DFT results

RuZr3 in Immm, orthorhombic by PET-MAD-S 1.6 (machine-learned potential) → volume per atom 20.2 Å^3/atom
pyrochlore Lu2V2O7 in Fd-3m, +1.2% uniaxial strain along [110] by DFT-PBEsol → volume per atom 10.9 Å^3/atom
ordered Mg0.2Cd0.2Zn0.6Te in R3m, rhombohedral by DFT-PBEsol → volume per atom 30.2 Å^3/atom
ScCaSb in P4/nmm, tetragonal by OFR2 → volume per atom 26.5 Å^3/atom
Ta2Ge in I4/mmm, tetragonal by hybrid DFT (HSE06) → volume per atom 17.0 Å^3/atom
BaSrAg2Sb2 in P-3m1 by DFT-PBEsol → volume per atom 28.8 Å^3/atom
InGaBP3 in Imm2 by PET-MAD-S 1.6 (machine-learned potential) → volume per atom 18.6 Å^3/atom
MnRh2Ga in Fm-3m by BEEF-vdW → volume per atom 14.1 Å^3/atom
CsLiZnO2 in P3m1 by LAK → volume per atom 15.4 Å^3/atom
NiV5 in P2/m, monoclinic by BEEF-vdW → volume per atom 13.0 Å^3/atom
AgBa2LiSb2 in P-6m2, hexagonal by DFT (LDA) → volume per atom 29.5 Å^3/atom
fcc Ir in Fm-3m, cubic, ε_[111] = -0.75%, uniaxial by r²SCAN+D3(BJ) → volume per atom 14.0 Å^3/atom; vs observed: unstrained Ir (Fm-3m): volume = 14.15 Å³/atom (diffraction)
Ti4PtCu in P4/mmm by DFT (r2SCAN) → volume per atom 15.6 Å^3/atom
Ru3Mo in I4/mmm, tetragonal by hybrid DFT (HSE06) → volume per atom 13.8 Å^3/atom
CuPt2W in P4/mmm, tetragonal, ε_biax = +0.75% in the (100) plane by EAM (force field) → volume per atom 14.8 Å^3/atom
AgInTe2 in I-42d by DFT-PBEsol → volume per atom 33.0 Å^3/atom; vs observed: volume = 33.02 Å³/atom (diffraction)
InS in Pnnm, +1% biaxial strain in the (001) plane by DFT-PBEsol → volume per atom 23.4 Å^3/atom; vs observed: unstrained InS (Pnnm): volume = 23.29 Å³/atom (diffraction)
Al2Ca2Se5 in P-3m1, trigonal by HSE06+D3 → volume per atom 26.0 Å^3/atom
AgSb in I41/amd by PET-OMat-S (machine-learned potential) → volume per atom 23.1 Å^3/atom
WO2 in Fm-3m by mBEEF → volume per atom 9.8 Å^3/atom; vs observed: WO2 (P21/c): volume = 11.09 Å³/atom (diffraction)
Sr4Sc4In3Ga in I4mm by PET-OMat-S (machine-learned potential) → volume per atom 31.7 Å^3/atom
Ti2CN in Pnnm by hybrid DFT (HSE06) → volume per atom 9.7 Å^3/atom
zinc-blende Si0.5Ge0.5 in F-43m, cubic by DFT-PBEsol → volume per atom 21.3 Å^3/atom
Sn2AgNi2Pd in Cmmm, orthorhombic, ε_biax = +2.4% in the (100) plane by r²SCAN+SOC → volume per atom 18.2 Å^3/atom